Computed values

* Ag4SnSe5, (001) film, about 8 Å thick, with Pb for the outermost Sn: HSE06 hybrid DFT DOS within ~0.2 eV of EF 0.589 states/eV per atom
* Y3GaSi3 (Imm2), (010) surface, 10.4 Å film: HISS electron work function 3.88 eV
* Sc₅Ge₂Te₂ (No. 64), point defect Sn_Ge, 1 in 8: HSE06 hybrid DFT DOS within ~0.4 eV of EF 0.635 states/eV per atom
* AgAuAl (No. 42): RPA@r2SCAN (remark: doubtful: it includes the strain energy of another functional's geometry) Au₂Al–Ag₂Al mixing energy (I4/mmm endmembers as reference) -32.44 meV per atom
* Ga2Al3P4As (Imm2), (010) surface, 7.8 Å film: r2SCAN meta-GGA surface formation energy 0.94 J/m2
* W2S3Se (Imm2), neutral Se-on-W antisite (next to 4 S and 2 Se), 24-atom cell, from the pure elements: r2SCAN+D3(BJ) formation energy E_f 6.30 eV
* Fr₂KAlCl₆ (No. 225), (110) face, 11.2 Å film: N12-SX IP 7.08 eV
* CdZn₅Se₄S₂ (No. 157): Stillinger-Weber (force field) bulk modulus K 80 GPa
* Cs₂CaI₄ (No. 139): HSE06 hybrid DFT cell length a 6.167 Å, c 19.34 Å, volumetric mass density 3.673 g/cm^3, mean distance to the closest neighbouring atom 3.309 Å, mean nearest-neighbour (NN) separation for iodine 3.103 Å
* PbSnSSe (No. 166), (101̄0) face, 6.0 Å film: r2SCAN meta-GGA mean distance to the closest neighbouring atom 2.690 Å, slab thickness d between the centres of the outermost atoms 7.823 Å, smallest interatomic separation 2.434 Å
* LaYSi₂ (No. 38): DFT (PBEsol) formation energy per atom -0.81 eV per atom
* CaLaIrCu (No. 38): BEEF-vdW (remark: doubtful: it includes the strain energy of another functional's geometry) formation energy per atom -0.45 eV per atom
* Fe₂Pd₈Ag, (100)-oriented slab, about 13 Å thick (on the ordered crystal's own axes): r2SCAN meta-GGA DOS within ~0.2 eV of EF 0.579 states/eV per atom, DOS spin polarization near EF -45.55 %, maximum spin magnetic moment on a single atom 3.630 Bohr magnetons
* Rb₂CrCl₄ (No. 139): TM calculated VBM–CBM gap 0.00 eV
* MnHg₇S₈ (No. 115), far pair: HSE06 hybrid DFT (remark: doubtful: it includes the strain energy of another functional's geometry) pair binding energy (negative = bound) -0.014 eV
* cubic BaZrO₃: DFT (PBEsol) V/N 14.6 A^3/atom; vs experiment: volume = 14.73 Å³/atom (diffraction)
* W₃Te₄ (No. 148): SOGGA calculated VBM–CBM gap 0.00 eV
* TaIrSi (No. 62), vanadium-on-Ta substitution, 1 in 8: DFT-LDA (remark: doubtful: it includes the strain energy of another functional's geometry) substitution energy E_sub 0.60 eV
* ZrTeS₄ (No. 12), nanosheet, 5 layers: HSE06+D3 cleaving energy 0.23 J/m2
* In₂GaAs₂Sb (No. 164), point defect Si_Ga, 1 in 4: MS-B86bl DOS within ~0.4 eV of EF 0.455 states/eV per atom
* C (No. 191), point defect V_C⁰, 72-atom cell: SCC-DFTB+LJ (tight binding) calculated HOMO-LUMO gap 0.000 eV
* hcp Al (No. 194), point defect Hg_Al, 1 in 48: r2SCAN meta-GGA substitution energy E_sub 0.93 eV
* Ga4NAs3 (Amm2), Zn substituting for Ga (next to 2 N), 1 in 16: HSE06 hybrid DFT DOS within ~0.4 eV of EF 0.141 states/eV per atom
* SrMgSi (No. 62), (100) face, 11.6 Å film: TASK IP 4.07 eV
* Cd4ZnS5 (Imm2): DFT (PBEsol) (remark: doubtful) static dielectric constant 9.8
* RuWO₅ (No. 38): r2SCAN meta-GGA DOS within ~0.4 eV of EF 0.237 states/eV per atom
* Nb₂V₂C₃ (No. 12), (110) face, 8.7 Å film: HSE06 hybrid DFT electron work function 3.03 eV
* CaPt₂In (No. 194): HSE06 hybrid DFT (remark: doubtful: it includes the strain energy of another functional's geometry) formation energy per atom -0.83 eV per atom
* BaCoTe2O8 (C2/m), (100) surface, 8.5 Å film: PBEsol+U net magnetic moment μ 0.25 Bohr magnetons per atom
* FeSeS (No. 14), point defect Sᵢ⁰, 24-atom cell: DD-RSH-CAM calculated maximum bandgap in the neighbourhood of the Fermi energy 1.355 eV, calculated HOMO-LUMO gap 1.355 eV
* MnIn₂SnO₆ (No. 146), point defect Mnᵢ⁰, 40-atom cell: DFT (PBEsol) maximum change in position of a host atom 0.528 Å
* MnIrPt2 (P4/mmm), Ag substituting for Ir, 1 in 8: PBEsol+DMFT maximum PM-phase persistent d-shell moment 3.681 Bohr magnetons, largest instantaneous d-shell magnetic moment 3.834 Bohr magnetons